Calculated properties

## Mg₂PtCu (space group Cmmm, orthorhombic), on the lattice of Mg2PtPd
DFT (LDA) results
density of states within about 0.2 eV of the Fermi energy: 0.336 states/eV per atom

## Al₂B (space group P-3m1, trigonal)
PBEsol+D3 results
density of states within about 0.2 eV of the Fermi energy: 0.271 states/eV per atom

## Hf₄GaAlN₂ (space group P-6m2, hexagonal), on the lattice of Ti4GaAlN2
DFT-r2SCAN results
density of states within about 0.2 eV of the Fermi energy: 0.284 states/eV per atom

## MgIn₃O (space group Pm-3m, cubic)
DFT-PBEsol results
density of states within about 0.2 eV of the Fermi energy: 0.451 states/eV per atom
C11: 44.93 GPa
C12: 54.67 GPa
C44: -6.99 GPa

## YWB₄ (space group P6/mmm, hexagonal)
LDA (VWN)+SOC results
density of states within about 0.2 eV of the Fermi energy: 0.284 states/eV per atom

## W₂VC₃ (space group Cm, monoclinic)
DFT-r2SCAN results
density of states within about 0.2 eV of the Fermi energy: 0.547 states/eV per atom
direction-averaged Drude plasma frequency: 4.045 eV
direction-averaged resistivity scaling figure of merit (ρ0λ): 11.27 10⁻¹⁶ Ω m²

## Ti₂AuAg₃ (space group P4mm, tetragonal)
DFT-PBEsol results
density of states within about 0.2 eV of the Fermi energy: 0.589 states/eV per atom
near-EF spin polarization: 23.49 %
C11: 152.4 GPa
C12: 163.2 GPa
C13: 104.8 GPa
C33: 235.6 GPa

## AgAl (space group Pnma, orthorhombic)
DFT-r2SCAN results
density of states within about 0.2 eV of the Fermi energy: 0.250 states/eV per atom

## CrPd3 (space group Pm-3m), on the lattice of CrRh3
DFT-PBEsol results
density of states within about 0.2 eV of the Fermi energy: 1.123 states/eV per atom
average Fermi velocity: 2.711 10⁵ m/s
near-EF spin polarization: 62.53 %
largest on-site spin moment: 2.469 Bohr magnetons

## VIr3 (space group Pm-3m), -1.5% uniaxial strain along [001]
DFT-HSE06 results
density of states within about 0.2 eV of the Fermi energy: 0.344 states/eV per atom
average Fermi velocity: 6.573 10⁵ m/s
energy relative to the unstrained structure: 4.591 meV/atom
uniaxial stress (tension positive): -7.356 GPa

## hexagonal ZrO, +5.4% shear strain between [0001] and [1-100]
DFT (LDA) results
density of states within about 0.2 eV of the Fermi energy: 0.071 states/eV per atom
energy relative to the unstrained structure: 17.01 meV/atom
shear stress component: 8.129 GPa

## fluorite-type PtIn₂, +1.2% biaxial strain in the (111) plane
DFT-HSE06 results
density of states within about 0.2 eV of the Fermi energy: 0.334 states/eV per atom
average Fermi velocity: 13.03 10⁵ m/s
energy relative to the unstrained structure: 3.184 meV/atom
mean biaxial stress (tension positive): 2.009 GPa

## TaRuN₂ (space group Pmma, orthorhombic)
mBEEF results
density of states within about 0.2 eV of the Fermi energy: 0.469 states/eV per atom

## TaNbTiN₃ (space group Amm2, orthorhombic), on the lattice of TaNbVN3
vdW-DF-cx results
density of states within about 0.2 eV of the Fermi energy: 0.468 states/eV per atom

## Nb5C2N3 (space group P-6m2)
LAK results
density of states within about 0.2 eV of the Fermi energy: 0.435 states/eV per atom

## hexagonal close-packed Al
DFT-PBEsol results
density of states within about 0.2 eV of the Fermi energy: 0.411 states/eV per atom
average Fermi velocity: 15.07 10⁵ m/s
direction-averaged Drude plasma frequency: 12.77 eV
ab-plane unscreened plasma frequency: 12.53 eV
unscreened plasma frequency along c: 13.24 eV
direction-averaged resistivity scaling figure of merit (ρ0λ): 4.764 10⁻¹⁶ Ω m²
observed: Al (Fm-3m): plasma energy = 15.3 eV (Drude fit to optical data), plasma energy = 15 eV, plasma energy = 14.98 eV, product of resistivity and mean free path = 7.6 10⁻¹⁶ Ω m² (single crystal, by Fuchs' model, residual resistivity against thickness)

## CrB-type NbB (space group Cmcm), +3% biaxial strain in the (010) plane
r²SCAN+SOC results
density of states within about 0.2 eV of the Fermi energy: 0.218 states/eV per atom
average Fermi velocity: 5.638 10⁵ m/s
energy relative to the unstrained structure: 38.08 meV/atom
mean biaxial stress (tension positive): 16.95 GPa

## WRu2Zn (space group Fm-3m)
DFT (LDA) results
density of states within about 0.2 eV of the Fermi energy: 0.164 states/eV per atom
average Fermi velocity: 5.065 10⁵ m/s

## TiIr (space group Pnma, orthorhombic)
DFT-r2SCAN results
density of states within about 0.2 eV of the Fermi energy: 0.814 states/eV per atom

## Rh (space group P6₃/mmc, hexagonal), +2% biaxial strain in the (0001) plane, other dimensions held
HSE03 results
density of states within about 0.2 eV of the Fermi energy: 1.270 states/eV per atom
average Fermi velocity: 4.154 10⁵ m/s

## Sc₂TiS₄ (space group Cmmm, orthorhombic), on the lattice of Sc2HfS4
PBEsol+SOC results
density of states within about 0.2 eV of the Fermi energy: 0.615 states/eV per atom
largest on-site spin moment: 0.385 Bohr magnetons
highest atom-resolved orbital moment mL in absolute value: 0.008 Bohr magnetons

## B1 ZrC, -2% uniaxial strain along [111]
SG4 results
density of states within about 0.2 eV of the Fermi energy: 0.153 states/eV per atom
average Fermi velocity: 5.374 10⁵ m/s
energy relative to the unstrained structure: 6.291 meV/atom
uniaxial stress (tension positive): -7.772 GPa

## Al₅Ge (space group Cmmm, orthorhombic)
WC results
density of states within about 0.2 eV of the Fermi energy: 0.405 states/eV per atom

## NbRu₃RhAl₃ (space group Amm2, orthorhombic)
DFT-r2SCAN results
density of states within about 0.2 eV of the Fermi energy: 0.303 states/eV per atom